Task: estimate the SevenNet-0 (machine-learned potential) result for MgRuGa (space group I4mm).
Answer: compression modulus 80 GPa

Task: estimate the r2SCANh result for the indium gallium sulfide InGaS2 (space group #11) (+2.4% isotropic strain within the (010) plane).
Answer: calculated band gap Eg 1.74 eV

Task: estimate the PBEsol result for intermetallic CaInLaGa (space group #216).
Answer: ΔHf -0.50 eV per atom

Task: estimate the B1WC result for the cesium iron fluoride CsFeF6 (space group #166) (remark: without LO-TO splitting).
Answer: ω_max(Γ) 695 cm-1

Q: What does HSE06 give for the vanadium tungsten boride VW2B2 (space group #127) (remark: without LO-TO splitting)?
A: The ω_max(Γ) is 697 cm-1.

Task: estimate the LDA result for intermetallic HfTiAu2 (space group #99) (under biaxial strain of -2.25% in the (001) plane, other dimensions fixed).
Answer: mean density of states in a window of roughly ±0.2 eV centred on EF 0.509 states/eV per atom, average band velocity magnitude at EF 4.509 10⁵ m/s, elastic strain energy 21.89 meV per atom and average in-plane stress (σxx + σyy)/2 (tensile > 0) -9.864 GPa

Task: estimate the PBEsol result for the calcium tin selenide CaSn3Se4 (space group #65) (remark: without LO-TO splitting).
Answer: ω_max(Γ) 189 cm-1

Task: estimate the r²SCAN result for V2ZrTiN4 (space group Cmmm) (remark: not the ground state; doubtful).
Answer: ΔHf -1.51 eV per atom

Q: What does r2SCAN+D3(BJ) give for Ba2SeH2 (space group #139) (-1% isotropic strain within the (100) plane)?
A: The elastic strain energy is 1.303 meV per atom and the average in-plane stress (σxx + σyy)/2 (tensile > 0) is -0.883 GPa.

Task: estimate the r2SCAN+D3(BJ) result for the titanium aluminum nitride Ti6Al2N (space group #225).
Answer: ΔHf -0.72 eV per atom

Q: What does r²SCAN give for the calcium zirconium fluoride CaZrF6 (space group #12)?
A: The volume is 19.4 Å3/atom.

Task: estimate the r2SCAN+SOC result for Ni4Nb4SiGe3 (space group #107) (-0.75% axial strain in the [110] direction).
Answer: calculated band gap Eg 0.00 eV

Task: estimate the HSE06 result for MgSiO3 (space group #155) (at p = 4 GPa).
Answer: calculated minimum vertical band gap 7.607 eV
When MgSiO3 (enstatite, Pbca) at ambient pressure is measured, the band gap is 8.8 eV (300 K, normal-incidence specular reflectance).

Q: What does HSE06 give for intermetallic NbPdGa (space group #187) (remark: without LO-TO splitting)?
A: The ω_max(Γ) is 244 cm-1.

Q: What does HSE06 give for ZnCN2 (space group #122)?
A: The volume is 13.4 Å3/atom.
In the lab, ZnCN2 (I-42d) shows a volume of 13.16 Å³/atom (293 K, diffraction).

Task: estimate the HSE06+D3(BJ) result for PI3 (space group #2).
Answer: calculated minimum vertical band gap 2.670 eV